DFT results

We ran PBEsol on GaAl7P2As6 in Pm, #6 and found that its volume per atom is 22.3 Å³/atom.
When zirconium manganese germanide (ZrMn6Ge6) in P6/mmm, #191 (moments aligned in the same direction) is calculated with PBEsol, the volume per atom is 13.6 Å³/atom. In the lab, ZrMn6Ge6 (P6/mmm) shows a volume of 14.27 Å³/atom (diffraction).
We ran rev-vdW-DF2 on phosphorus oxybromide in Aem2, #39 and found that its volume per atom is 29.6 Å³/atom. As measured, POBr3 (Pnma) has a volume of 29.13 Å³/atom (diffraction).
When silver tungsten oxide (Ag4WO5) in I4/m, #87 (ε_biax = +1% in the (001) plane) is calculated with GAM, the volume per atom is 15.8 Å³/atom.
When cubic Laves phase HoAl2 (under uniaxial strain of +2.4% in the [001] direction) is calculated with PBEsol (remark: not the ground state), the volume per atom is 19.8 Å³/atom.
We ran HSE06 on magnesium lutetium tantalum oxide (Mg2LuTaO6) in R3, #146 and found that its volume per atom is 11.5 Å³/atom.
When mercury bismuth iodide (Hg3BiI3) in Pm, #6 is calculated with r2SCAN, the volume per atom is 40.9 Å³/atom.
When C4H9NO2Te in P-1, #2 is calculated with r2SCAN+D3(BJ)-ATM, the volume per atom is 9.7 Å³/atom.